{"formula": "InGaGe2Te6", "sg": "P312", "xc": "rVV10", "volume [Å³/atom]": 32.1}
{"formula": "Sc6RuGe2", "sg": "#189", "xc": "DFT (PBEsol)", "density of states within about 0.2 eV of the Fermi level [states/eV per atom]": 0.828, "shear modulus (Hill average) [GPa]": 48.86, "Young's modulus (Hill average) [GPa]": 124.0, "elastic constant C11 [GPa]": 149.4, "elastic constant C12 [GPa]": 57.44, "elastic constant C13 [GPa]": 66.30}
{"formula": "stannite Cu2ZnSiTe4", "sg": "I-42m", "case": "Re substituting for Cu, 1 in 10", "xc": "r2SCAN meta-GGA", "lattice constant a [Å]": 6.005, "lattice constant c [Å]": 11.91, "mean distance from the doped site to its 4 nearest neighbours [Å]": 2.565, "change in volume per atom [%]": 1.038}
{"formula": "TeSeO4", "sg": "#20", "xc": "DFT (PBEsol)", "mean electronic relative permittivity": 5.923, "long-wavelength refractive index (mean over directions)": 2.434}
{"formula": "K2HfPoO6", "sg": "#225", "case": "Va_K×, 30-atom cell, from the pure elements", "xc": "AM05", "remark": "doubtful: it includes the strain energy of another functional's geometry", "formation energy [eV]": 4.46}
{"formula": "Ca2PtAl3", "sg": "P63/mmc", "case": "neutral Ca vacancy, 36-atom cell", "xc": "r2SCAN+SOC", "density of states within about 0.4 eV of the Fermi level [states/eV per atom]": 0.362}
{"formula": "AlB2-type YB2", "case": "F_B, 1 in 36", "xc": "DFT (PBEsol)", "density of states within about 0.4 eV of the Fermi level [states/eV per atom]": 0.330}
{"formula": "SrCa2Ga2", "sg": "#139", "case": "La_Sr, 1 in 5", "xc": "r2SCAN meta-GGA", "substitution energy [eV]": -0.11}
{"formula": "KZnSb", "sg": "#187", "case": "Va_Zn×, 24-atom cell, from the pure elements", "xc": "r2SCAN+rVV10", "remark": "doubtful", "formation energy [eV]": 1.42}
{"formula": "MgLaCu2Ga2", "sg": "#12", "case": "La_Cu×, 24-atom cell, from the pure elements", "xc": "optPBE-vdW", "remark": "doubtful: it includes the strain energy of another functional's geometry", "formation energy [eV]": 1.90}
{"formula": "SnSi3C", "sg": "#44", "xc": "HSE06 hybrid DFT", "computed band gap [eV]": 0.00}
{"formula": "wurtzite InP", "case": "Ir_In, 1 in 18", "xc": "mTASK", "remark": "doubtful", "computed widest gap near the Fermi level [eV]": 0.548, "experimental value": "InP (P63mc): band gap 1.42 eV (nanostructure, 300 K, photoluminescence)"}